{"compound": "CuPtCo2O4", "space_group": "P2/c, No. 13", "system": "P = 2 GPa", "method": "r2SCAN", "average volume per atom [Å3/atom]": 10.0}
{"compound": "Hg3GeO4", "space_group": "P1, No. 1", "system": "+0.75% equibiaxial strain in (100)", "method": "rev-vdW-DF2", "average volume per atom [Å3/atom]": 18.1}
{"compound": "L12 ZrIr3", "space_group": "Pm-3m", "system": "at 2 GPa", "method": "HISS+SOC", "average volume per atom [Å3/atom]": 15.1, "expt.": "ZrIr3 (Pm-3m) at ambient pressure: volume 15.33 Å³/atom (diffraction)"}
{"compound": "ordered Hg0.4Cd0.6Te", "space_group": "R3m, No. 160", "method": "BLYP+D3(BJ)", "average volume per atom [Å3/atom]": 35.1}
{"compound": "CsTcF6", "space_group": "R-3m, No. 166", "method": "PBEsol", "average volume per atom [Å3/atom]": 18.5}
{"compound": "La3Rh2NiSn3", "space_group": "P-62m, No. 189", "method": "SG4", "average volume per atom [Å3/atom]": 21.8}
{"compound": "ZrNi2Si2", "space_group": "I4/mmm, No. 139", "system": "-1% equibiaxial strain in (001)", "method": "HSE06", "average volume per atom [Å3/atom]": 13.4, "expt.": "unstrained ZrNi2Si2 (I4/mmm): volume 13.61 Å³/atom (diffraction)"}
{"compound": "SrCd5Se6", "space_group": "C2/m, No. 12", "method": "r2SCAN", "average volume per atom [Å3/atom]": 24.3}